{"compound": "ScZrZn2", "space_group": "P4/mmm, tetragonal", "method": "SevenNet-0 (machine-learned potential)", "C44 [GPa]": 22.96, "νH": 0.444, "polycrystalline P-wave velocity [km/s]": 4.004, "aggregate shear-wave velocity VS [km/s]": 1.274, "elastic Debye temperature θD [K]": 162.1}
{"compound": "BaAuInGe2", "space_group": "I4mm, tetragonal", "method": "MACE-MPA-0 (machine-learned potential)", "incompressibility [GPa]": 53}
{"compound": "CsKPdGe2", "space_group": "P-6m2, hexagonal", "system": "+1% (10-10) biaxial strain", "method": "hybrid DFT (HSE06)", "volume per atom [Å^3/atom]": 44.1}
{"compound": "ordered Sn0.75Ge0.25Se", "space_group": "Cm, monoclinic", "system": "external pressure of 0.5 GPa", "method": "DFT (PBEsol)", "remark": "without LO-TO splitting", "highest optical phonon frequency at Γ [cm⁻¹]": 226}
{"compound": "ZrSi3C4", "space_group": "P-4m2", "method": "PET-MAD-S 1.6 (machine-learned potential)", "remark": "without LO-TO splitting", "highest optical phonon frequency at Γ [cm⁻¹]": 855}
{"compound": "Mg2Pd", "space_group": "I4/mmm, tetragonal", "system": "in the unit cell of Ti2Pd", "method": "PET-OMat-S (machine-learned potential)", "remark": "without LO-TO splitting", "highest optical phonon frequency at Γ [cm⁻¹]": 341}
{"compound": "LaRuCoAs2", "space_group": "I-4m2, tetragonal", "method": "BEEF-vdW", "DOS near EF (about ±0.2 eV) [states/eV per atom]": 0.580}
{"compound": "Ru5Cu", "space_group": "P-62m", "method": "hybrid DFT (HSE06)", "DOS near EF (about ±0.2 eV) [states/eV per atom]": 0.649, "arithmetic mean of the Voigt and Reuss shear moduli [GPa]": 147.8, "E_VRH [GPa]": 384.8, "C11 [GPa]": 554.9, "C12 [GPa]": 224.8, "C13 [GPa]": 186.0}
{"compound": "CuO", "space_group": "P42/mmc, tetragonal", "method": "DFT (PBEsol)", "length of lattice vector a [Å]": 2.897, "unit-cell edge length c [Å]": 5.103, "crystallographic density Dx [g cm⁻³]": 6.167, "avg. NN distance rNN [Å]": 1.930, "measured": "CuO (tenorite, C2/c): density 6.509 g/cm³ (299 K, X-ray density)"}
{"compound": "ZnCd4SSe4", "space_group": "Imm2, orthorhombic", "method": "hybrid DFT (HSE06)", "computed min. direct gap [eV]": 1.623}
{"compound": "half-Heusler ScAuSn", "space_group": "F-43m", "system": "at 1.5 GPa", "method": "DFT (PBEsol)", "volume per atom [Å^3/atom]": 21.7, "measured": "ScAuSn (F-43m) at ambient pressure: volume 22.04 Å³/atom (diffraction)"}
{"compound": "InGa5P3Sb3", "space_group": "P3m1, trigonal", "system": "-2% (11-20) biaxial strain", "method": "PET-MAD-S 1.6 (machine-learned potential)", "remark": "without LO-TO splitting", "highest optical phonon frequency at Γ [cm⁻¹]": 377}
{"compound": "Y4Hf3ZrBi4", "space_group": "C2/m, monoclinic", "method": "DFT (PBEsol)", "remark": "without LO-TO splitting", "highest optical phonon frequency at Γ [cm⁻¹]": 199}
{"compound": "La2GaTe", "space_group": "Cmcm, orthorhombic", "method": "BEEF-vdW", "DOS near EF (about ±0.2 eV) [states/eV per atom]": 0.893}
{"compound": "Cd2Zr3O8", "space_group": "C2/m", "system": "-0.8% uniaxial strain along [001]", "method": "HISS+SOC", "computed min. direct gap [eV]": 5.868}
{"compound": "VPd", "space_group": "P2/m", "method": "hybrid DFT (HSE06)", "arithmetic mean of the Voigt and Reuss shear moduli [GPa]": 96.68, "E_VRH [GPa]": 253.1, "νH": 0.309, "polycrystalline P-wave velocity [km/s]": 6.061, "aggregate shear-wave velocity VS [km/s]": 3.187, "elastic Debye temperature θD [K]": 443.2}
{"compound": "CdAgZn", "space_group": "P-6m2, hexagonal", "method": "PET-MAD-S 1.6 (machine-learned potential)", "incompressibility [GPa]": 79}
{"compound": "Hf2ZrVZn2Ga2", "space_group": "C222", "method": "hybrid DFT (HSE06)", "volume per atom [Å^3/atom]": 17.1}
{"compound": "Co2PdPtNi8", "space_group": "C2/m, monoclinic", "method": "hybrid DFT (HSE06)", "remark": "doubtful: the cells may be in different spin or electronic states, so their differences needn't come from the stated change", "volume per atom [Å^3/atom]": 12.1}
{"compound": "ZrCoNiSi2", "space_group": "I-4m2, tetragonal", "system": "+1% uniaxial deformation along [001]", "method": "HISS", "volume per atom [Å^3/atom]": 13.6}
{"compound": "TaV4", "space_group": "I4/m", "method": "r2SCAN+SOC", "DOS near EF (about ±0.4 eV) [states/eV per atom]": 1.499}
{"compound": "La3Tl3S3TeSe2", "space_group": "Cm, monoclinic", "method": "DFT (PBEsol)", "low-frequency dielectric constant": 21.4}
{"compound": "HgHfCl6", "space_group": "R-3, rhombohedral", "method": "WC", "computed electronic band gap [eV]": 2.07}
{"compound": "NbNiSn", "space_group": "F-43m, cubic", "system": "external pressure of 4.5 GPa", "method": "HSE12s", "frequency of the lowest Γ-point optical mode (negative values denote imaginary frequencies) [cm⁻¹]": 211.7}
{"compound": "CaZrP2O8", "space_group": "C2/m, monoclinic", "method": "DFT (PBEsol)", "low-frequency dielectric constant": 16.1}
{"compound": "Hf6NiSb2", "space_group": "P-62m, hexagonal", "system": "in the unit cell of Hf6NiGa2", "method": "HSE12s", "DOS near EF (about ±0.2 eV) [states/eV per atom]": 0.412}
{"compound": "Cd3ZnSe3Te", "space_group": "Pm, monoclinic", "method": "DFT (r2SCAN)", "electron band mass [m₀]": 0.10}
{"compound": "BaCu3B2", "space_group": "P6/mmm, hexagonal", "method": "DFT (PBEsol)", "DOS near EF (about ±0.2 eV) [states/eV per atom]": 0.378, "arithmetic mean of the Voigt and Reuss shear moduli [GPa]": 71.62, "E_VRH [GPa]": 181.7, "C11 [GPa]": 218.2, "C12 [GPa]": 74.66, "C13 [GPa]": 88.36}
{"compound": "InAsO4", "space_group": "C2221, orthorhombic", "method": "DFT-LDA", "remark": "doubtful: it includes the strain energy of another functional's geometry", "ΔEf [eV per atom]": -1.58, "measured": "InAsO4 (phase not stated): formation enthalpy -233.8 kcal/mol (298 K)"}
{"compound": "Fr2KH3", "space_group": "I4/mmm, tetragonal", "method": "DFT (PBEsol)", "volume per atom [Å^3/atom]": 28.8}
{"compound": "InSBr", "space_group": "P3m1, trigonal", "method": "rev-vdW-DF2", "volume per atom [Å^3/atom]": 26.3}
{"compound": "Sc2NiZn", "space_group": "Amm2, orthorhombic", "method": "SevenNet-l3i5 (machine-learned potential)", "incompressibility [GPa]": 65}